- wurtzite ZnO, under uniaxial strain of +2% in the [11-20] direction: PBE a-axis lattice constant 3.282 Å, c lattice constant 5.277 Å, density 5.414 g/cc, mean nearest-neighbor separation 2.007 Å, shortest Zn–neighbor distance in the first coordination shell 2.007 Å, maximum distance from Zn to its first-shell neighbors 2.015 Å; vs observed: unstrained ZnO (P63mc): a = 3.25, c = 5.21 Å; unstrained ZnO (hexagonal, P63mc): density = 5606 kg/m³ (293 K)
- AlF3 (aluminum fluoride) in Cmcm: PBE a-axis lattice constant 7.030 Å, unit cell dimension b 12.17 Å, c lattice constant 7.258 Å, density 2.695 g/cc, mean nearest-neighbor separation 1.823 Å; vs observed: a = 6.931, b = 12.002, c = 7.134 Å (diffraction, on the paper's own axes); AlF3 (R-3c): density = 3.197 g/cm³ (293 K)
- intermetallic CoPd2Ni in Pmm2: PBEsol a-axis lattice constant 2.636 Å, unit cell dimension b 3.607 Å, c lattice constant 5.326 Å, density 10.84 g/cc, mean nearest-neighbor separation 2.502 Å
- S3 Se1 Ta1 W1 in P3m1: r2SCAN+D3(BJ) a-axis lattice constant 3.279 Å, c lattice constant 12.44 Å, density 7.742 g/cc, mean nearest-neighbor separation 2.456 Å